DFT results

- Au5 P2 Y2 [P4/mmm, tetragonal]: HSE06 theoretical band-gap energy 0.0 eV
- Cd4 Mg3 S2 Se5 [R3m, rhombohedral], +2.4% biaxial strain in the (11-20) plane: PBEsol mean atomic volume 21 Å3/atom
- Ba2BiSb3O8 [Cm]: HSE06+D3(BJ) theoretical band-gap energy 4.1 eV
- Cu3 Ga1 [Pm-3m, cubic]: AM05 electronic DOS in a window of about ±0.2 eV centered on the Fermi energy 0.287 states/eV per atom, mean magnitude of the group velocity on the Fermi surface 10.86 10⁵ m/s
- Ca1 O3 W1 [Imma, orthorhombic]: SevenNet-0 (machine-learned potential) θ_D from the mean sound velocity 302.1 K
- Gd1 O4 Sb1 [P2/c, monoclinic]: HSE06 largest atomic spin magnetic moment 6.843 μB
- Cd2 Mg2 Se1 Te3 [Amm2, orthorhombic]: BLYP theoretical band-gap energy 1.2 eV
- Ge1 Ni5 [C2/m, monoclinic]: r²SCAN mean atomic volume 11 Å3/atom
- Zr2Sn [P63/mmc]: PBEsol electronic DOS in a window of about ±0.2 eV centered on the Fermi energy 0.454 states/eV per atom, shear modulus (VRH average) 58.96 GPa, Hill-averaged Young's modulus 151.4 GPa, c11 207.1 GPa, c12 96.46 GPa, c13 50.27 GPa
- Y4HfRh5 [P4/mmm], +1.5% uniaxial strain along [001]: PBEsol mean atomic volume 19 Å3/atom
- CO2 (carbon dioxide) [P4_2/mnm, tetragonal]: SCAN+rVV10 mean atomic volume 13 Å3/atom [observed: CO2 (Pa-3): volume = 14.82 Å³/atom (150 K, diffraction)]
- ZnFe2O4 (zinc iron oxide) [I4_1/amd, tetragonal]: r²SCAN magnetization M 0.0 μ_B/atom
- Ni2Pd2Au3In2 [P-1], P-1 order with 43% unlike pairs: PBEsol electronic DOS in a window of about ±0.4 eV centered on the Fermi energy 0.482 states/eV per atom, total energy with respect to the Cm-ordered phase -15.44 meV/atom
- Fe1 Rh2 Se6 [C2/m, monoclinic]: PBEsol (remark: doubtful: the average over energy may be far from the value at the Fermi level itself, and can even change the other way) electronic DOS in a window of about ±0.2 eV centered on the Fermi energy 0.358 states/eV per atom
- Cs1 Na2 Nb1 Se4 [I-42m, tetragonal]: PBEsol mean atomic volume 32 Å3/atom
- Pt2 S8 V1 Zr1 [P3m1, trigonal], at 1 GPa: HSE06+D3(BJ) theoretical band-gap energy 0.0 eV
- Cr2 N4 Ti1 V1 [Pmmm, orthorhombic], at 6 GPa: PBEsol electronic DOS in a window of about ±0.2 eV centered on the Fermi energy 0.501 states/eV per atom, spin polarization near the Fermi level -9.23 %, largest atomic spin magnetic moment 2.173 μB
- Ca2Nb2O7 (calcium pyroniobate) [C2/m, monoclinic]: DD-PBE0 theoretical direct band gap 6.939 eV
- Al4 Co3 Cu1 [P3m1, trigonal]: AM05+SOC electronic DOS in a window of about ±0.2 eV centered on the Fermi energy 0.869 states/eV per atom, largest atomic spin magnetic moment 1.386 μB, magnitude of the largest atomic orbital magnetic moment 0.073 μB
- Sc3Ga2Al3As8 [Cmm2]: PET-OMAD-S (machine-learned potential) E_f -0.5 eV per atom
- Bi1 Ga2 O6 Sc1 [P-3, trigonal]: r²SCAN theoretical band-gap energy 2.9 eV
- Cu3 Nb1 V2 [P4/mmm, tetragonal]: HSE06 c33 236.5 GPa, c44 104.4 GPa, Voigt-Reuss-Hill Poisson ratio ν_VRH 0.349, aggregate compressional wave velocity V_P 5.516 km s⁻¹, aggregate shear-wave velocity V_S 2.657 km s⁻¹, θ_D from the mean sound velocity 375.4 K
- Al1 Ga3 Mg2 Pt4 [Fmm2, orthorhombic]: BEEF-vdW (remark: doubtful: it includes the strain energy of another functional's geometry) E_f -0.7 eV per atom
- Al2 N1 P1 [R3m, rhombohedral]: PET-MAD-S 1.6+D3(BJ) (machine-learned potential) B_0 124 GPa
- BaPtO3 (barium platinate) [Cmcm, orthorhombic]: LDA harmonic average of the effective mass of holes over crystal directions 1.527 m0
- Li1 Na1 Ra1 Se4 Sn1 [I-4, tetragonal]: HSE06 theoretical direct band gap 3.025 eV, median ħω of optical transitions 6.431 eV
- C7H5Sb [Pc]: HISS+SOC theoretical band-gap energy 1.9 eV
- Ge1 Pt1 Zr1 [Pnma, orthorhombic], +1% biaxial strain in the (001) plane, other dimensions held: r²SCAN electronic DOS in a window of about ±0.4 eV centered on the Fermi energy 0.254 states/eV per atom, strain energy 4.003 meV/atom, mean in-plane stress σ_∥ (positive = tensile) 3.830 GPa
- Cu2 Pt1 Ta1 [Pmmn, orthorhombic]: EAM (force field) mean atomic volume 13 Å3/atom
- 21R-carborundum, at 4 GPa: r²SCAN unit cell dimension a 3.061 angstrom, unit cell dimension c 52.55 angstrom, density 3.280 g/cm3, average nearest-neighbor distance ⟨d_NN⟩ 1.874 angstrom, smallest first-neighbour distance of carbon 1.873 angstrom, maximum first-shell bond length around carbon 1.882 angstrom [observed: SiC (21R, R3m) at ambient pressure: a = 3.079, c = 52.88 Å; SiC (α (6H), P63mc) at ambient pressure: density = 3.2 g/cm³]
- chalcopyrite cadmium germanium diarsenide [I-42d, tetragonal], -1.5% biaxial strain in the (110) plane: PBEsol strain energy 4.160 meV/atom, mean in-plane stress σ_∥ (positive = tensile) -1.733 GPa
- Bi1 La1 Mg2 O6 [R3, rhombohedral], R3 order with 25% unlike pairs: MACE-MPA-0 (machine-learned potential) E − E(R3 order, 100% unlike pairs) 48.69 meV/atom